Computed values

Au2InSn [No. 123] was studied in DFT (LDA) (remark: doubtful), where its average band velocity magnitude at E_F equals 9.231 10⁵ m/s. CaGaAsO [P63mc] (+1.5% shear strain between [0001] and [1-100]) was studied in hybrid DFT (HSE06), where its calculated minimum direct band gap equals 2.486 eV, its reciprocal of the direction-averaged inverse hole effective mass equals 0.229 m0, its ΔE vs. the undeformed cell equals 0.408 meV/atom and its shear stress equals 0.455 GPa. FeBr3 [No. 148] was studied in r2SCAN+rVV10 (remark: not the ground state), where its volume per atom equals 27.3 Å^3/atom. Within PET-OMat-S (machine-learned potential), Fe2CoPd [No. 65] (+0.5% biaxial strain parallel to (001)) is found to have a volume per atom of 12.8 Å^3/atom. Within hybrid DFT (HSE06), LaAgIn5 [No. 123] is found to have a lowest zone-centre optic mode frequency (negative when imaginary) of 54.44 cm⁻¹. Co2PtNi [No. 123] (-0.8% biaxial strain parallel to (001)) was studied in DFT-PBEsol, where its average DOS within approximately ±0.2 eV of the Fermi level equals 1.023 states/eV per atom, its average band velocity magnitude at E_F equals 3.344 10⁵ m/s, its spin polarization around the Fermi energy equals -61.01 %, its maximum site-projected spin moment equals 1.755 μ_B, its ΔE vs. the undeformed cell equals 1.846 meV/atom and its mean in-plane stress σ_∥ (positive = tensile) equals -3.017 GPa. Within MACE-MPA-0 (machine-learned potential), CoIrGeSi3 [R3m] is found to have a lowest zone-centre optic mode frequency (negative when imaginary) of 84.68 cm⁻¹. Within DFT (r2SCAN), TiAu2 [I4/mmm] (+3.6% shear strain between [100] and [001]) is found to have an average DOS within approximately ±0.2 eV of the Fermi level of 0.456 states/eV per atom, an average band velocity magnitude at E_F of 3.360 10⁵ m/s, a spin polarization around the Fermi energy of 44.10 %, a maximum site-projected spin moment of 0.404 μ_B, a ΔE vs. the undeformed cell of 5.070 meV/atom and a shear stress of 2.643 GPa. Within r2SCAN+D3(BJ)+SOC, Ti2TaMoC3 [No. 2] is found to have an average DOS within approximately ±0.4 eV of the Fermi level of 0.415 states/eV per atom. When Ti5Te4 (I4/m) at ambient pressure is measured, the volume is 21.65 Å³/atom (diffraction). Ti5Te4 [No. 87] (at 1 gigapascals) was studied in DFT-PBEsol, where its volume per atom equals 20.3 Å^3/atom. Within DFT-PBEsol, Pb2Sn2MgTe5 [No. 160] is found to have an E_form of -0.42 eV/atom. As measured, unstrained SrCuO2 (Cmcm) has a band gap of 1.42 eV (single crystal, 300 K, polarized absorption). Within hybrid DFT (HSE06), SrCuO2 [No. 63] (-1% strain applied along the [010] axis) (remark: doubtful) is found to have a calculated bandgap energy of 0.41 eV. PtPd3Ni4 [No. 139] was studied in optB88-vdW, where its magnetic moment per atom equals 0.50 μB per atom. ordered Cs0.5K0.5PbAs [No. 156] was studied in hybrid DFT (HSE06), where its calculated minimum direct band gap equals 0.897 eV and its reciprocal of the direction-averaged inverse hole effective mass equals 0.385 m0. Within hybrid DFT (HSE06), SnSb2Te4 [R-3m] (+1.5% uniaxial strain along [1-100], other dimensions held) is found to have a calculated bandgap energy of 0.51 eV. Within MACE-MPA-0 (machine-learned potential), ScFe2Ga4 [I4/mmm] is found to have a G_Hill of 58.09 GPa, an aggregate Young's modulus Y (VRH) of 147.2 GPa, a C11 of 174.8 GPa, a C12 of 76.41 GPa, a C13 of 54.10 GPa and a C33 of 230.2 GPa. InGa2B2Bi5 [No. 160] (+3.6% biaxial strain parallel to (0001)) was studied in DFT (r2SCAN) (remark: doubtful), where its ΔE vs. the undeformed cell equals 19.32 meV/atom. Co2Pt2Cu3 [I4mm] was studied in EAM (force field) (remark: without LO-TO splitting), where its highest optical phonon frequency at Γ equals 273 cm⁻¹. Within vdW-DF-cx, ordered ZrI0.5Cl0.5Br2 [No. 8] (Cm ordered phase, 33% dissimilar pairs) (remark: doubtful: it includes the strain energy of another functional's geometry) is found to have an E_form of -1.76 eV/atom. In3Al2BP6 [No. 156] (at 1.5 gigapascals) was studied in DFT-PBEsol, where its volume per atom equals 21.0 Å^3/atom. Within N12, B20 CrGe [No. 198] (-1.5% strain applied along the [111] axis) is found to have an average DOS within approximately ±0.2 eV of the Fermi level of 1.067 states/eV per atom, a spin polarization around the Fermi energy of 24.31 % and a maximum site-projected spin moment of 0.682 μ_B. When unstrained Hf2InC (P63/mmc) is measured, a = 3.31 Å (powder, X-ray diffraction) and the density is 11.57 g/cm³ (theoretical density from lattice parameters). Hf2InC MAX phase (-1% strain applied along the [1-100] axis) was studied in DFT (r2SCAN), where its cell parameter a equals 3.287 Å, its unit-cell parameter c equals 14.81 Å, its crystallographic density D_x equals 11.53 g/cm³, its mean nearest-neighbour (NN) spacing equals 2.470 Å, its min. C–1NN distance equals 2.250 Å and its longest C bond length in the first coordination shell equals 2.263 Å. Within BLYP+D3, KBaI2Br [No. 47] (optimized at 1.5 GPa from an initial P21/m cell) is found to have a volume per atom of 40.6 Å^3/atom. Within r2SCAN+D3(BJ), C10H12Cl2CuN4O2 [No. 2] is found to have a calculated bandgap energy of 1.29 eV.